BiAl3Te6 (P1, no. 1) by r²SCAN+rVV10 -> magnetization M 0.00 μB per atom
niobium(III) nitride (P-62m, no. 189) by GGA-PBEsol -> volume per atom 11.2 Å3/atom; vs measured: NbN (Fm-3m): volume = 10.52 Å³/atom (diffraction)